According to PET-OMAD-S (machine-learned potential), Mg₄GeSe₂S₃ (space group Cm) has an energy of formation of -1.16 eV/atom. At the PBEsol level, GaAlZn₃CdAg₂S₈ (space group P1) shows a longitudinal speed of sound in a polycrystal of 4.922 km/s, a transverse speed of sound in a polycrystal of 2.402 km/s and an elastic Debye temperature of 292.7 K. At the BEEF-vdW level, LiNaO₂ (space group P-6m2) shows an energy of formation of -1.12 eV/atom. At the PET-OMat-S (machine-learned potential) level, Fe₂CaSi₂ (space group I4/mmm) (uniaxial strain ∥ [100]: +1%) shows a lowest optical phonon at the zone centre (negative if imaginary) of 189.0 cm⁻¹. At the PET-OMAD-S (machine-learned potential) level, AlIrZrMg (space group F-43m) shows a volume of 16.5 Å³/atom. At the PET-OMat-S (machine-learned potential) level, WZr₂C₂ (space group R3m) shows a bulk modulus of 208 GPa. At the PBEsol level, Na₄K₃RbS₄ (space group I4mm) (+3.6% [100]/[001] shear strain) shows a static permittivity of 9.0. At the r²SCAN level, Al₂BPAs₂ (space group P3m1) (at a pressure of 9 GPa) shows a volume of 17.5 Å³/atom. At the r²SCAN level, NiTeSe (space group Pmn21) shows a density of 7.248 g/cm³, a mean distance to the nearest neighbour of 2.512 Å, a lattice constant a of 3.791 Å, a lattice constant b of 5.136 Å, a lattice constant c of 6.243 Å and a mean distance from the Ni site to its 6 nearest neighbours of 2.541 Å. In the lab, NiTeSe (kitkaite, P-3m1) shows a density of 7.22 g/cm³ (measured specific gravity). According to HSE12s+SOC, TlBa₂SbO₆ (space group I4/m) (at a pressure of 12 GPa) has a lowest optical phonon at the zone centre (negative if imaginary) of 57.00 cm⁻¹. At the HSE06 level, VAg₃SSe₃ (space group R3m) shows a lattice constant a of 8.635 Å, a lattice constant c of 11.04 Å, a density of 4.498 g/cm³ and a mean distance to the nearest neighbour of 2.372 Å. According to SCAN, C40 CrSi2 (space group P6222) (-1% biaxial strain in the (0001) plane) has a volume of 11.4 Å³/atom. When unstrained CrSi2 (P6422) is measured, the volume is 12.02 Å³/atom (diffraction).